Compound, Symmetry, System, Functional, Remark, Result, expt.
Cd3Zn3S2Se4, Cm, -, PBEsol+U, -, hole effective mass mh* harmonically averaged over directions 0.277 m0, -
ScZrW4, F-43m, -2.25% biaxial strain in the (111) plane, r2SCAN+SOC, -, "density of states within about 0.2 eV of the Fermi energy 0.603 states/eV per atom; energy relative to the unstrained structure 22.17 meV per atom; average in-plane normal stress (+ tensile, − compressive) -8.796 GPa", -
Ba2IrNiO6, Fm-3m, -, DFT-r2SCAN, -, formation energy from the elements -1.9 eV/atom, -
AlN (aluminum nitride), -, uniaxially strained by -1% along [0001], PET-OMat-S (machine-learned potential), -, volume 11 Å^3/atom, unstrained AlN (P63mc): volume 10.43 Å³/atom (diffraction)
Ca2BiBr, R-3m, uniaxially strained by -1% along [0001], DFT-HSE06, -, lowest optical phonon frequency at Γ (imaginary shown as negative) 31.06 1/cm, -
Fe3CoNi2, Pmmm, -, DFT-PBEsol, -, K0 199 GPa, -
RhCoAl2, Fm-3m, -, DFT-PBEsol, -, density of states within about 0.2 eV of the Fermi energy 0.393 states/eV per atom; Fermi-surface average of vF 3.834 10⁵ m/s; Hill-averaged shear modulus GH 101.0 GPa; Hill Young's modulus EH 259.9 GPa; elastic stiffness constant C11 296.9 GPa; elastic stiffness constant C12 155.3 GPa, -
Al5P3Sb2, Imm2, -, DFT-PBEsol, -, "speed of sound (shear waves, polycrystal) 3.369 km/s; elastic Debye temperature θD 389.6 K", -
Al5As3O3, Pmm2, -, DFT-HSE06, -, average electron effective mass 0.26 m0, -
ZrMoGe2Si2, C2/m, -, PET-OMAD-S (machine-learned potential), without LO-TO splitting, highest Γ-point phonon frequency 321 1/cm, -
AcLaTl2Se3S, Pm, -, MACE-MPA-0 (machine-learned potential), -, "speed of sound (shear waves, polycrystal) 1.584 km/s; elastic Debye temperature θD 162.5 K", -
Sb2OSSe, C2/m, -, r2SCAN+D3(BJ)-ATM, -, theoretical E_gap 1.3 eV, -
MnCo3B2, Fmm2, -, rev-vdW-DF2, -, density of states within about 0.4 eV of the Fermi energy 0.879 states/eV per atom; spin polarization near EF -21.97 %; largest local spin magnetic moment μ_spin 2.396 Bohr magnetons, -
LaCN2Br, P2_1/m, lattice parameters set to LaCN2Cl values, DFT-HSE06, -, theoretical minimum direct band gap 4.904 eV, -
Sn4GeS4Se6, P3m1, -, PET-OMAD-S+D3(BJ) (machine-learned potential), doubtful: it relaxed to a cell whose proportions differ from the given one's by over 8%, formation energy from the elements -0.4 eV/atom, -
Ba2Ca4Se5S, C2, -, DFT-PBEsol, -, volume 28 Å^3/atom, -
Mo3PdSe8, R-3, -, DFT-r2SCAN, -, lowest optical phonon frequency at Γ (imaginary shown as negative) 94.07 1/cm, -
Sr2SnS3Se, Ama2, -, DFT-r2SCAN, -, hole effective mass mh* harmonically averaged over directions 1.617 m0, -
MoNi3, Pm-3n, -, MS1, -, formation energy from the elements 0.0 eV/atom, -
HfRuRh2B, P4/mmm, -, DFT-PBEsol, -, electron-phonon resistivity at 300 K 32 μΩ·cm, -
YScAg4, C2/m, -, DFT-r2SCAN, -, volume 20 Å^3/atom, -
YScC, P2/m, uniaxially strained by +1.6% along [010], DFT-r2SCAN, without LO-TO splitting, highest Γ-point phonon frequency 542 1/cm, -
CoPd7, Fm-3m, -, TM, doubtful, density of states within about 0.2 eV of the Fermi energy 1.599 states/eV per atom, -
Ba3Sr2N2S2, Cm, -, DFT-HSE06, -, formation energy from the elements -1.2 eV/atom, -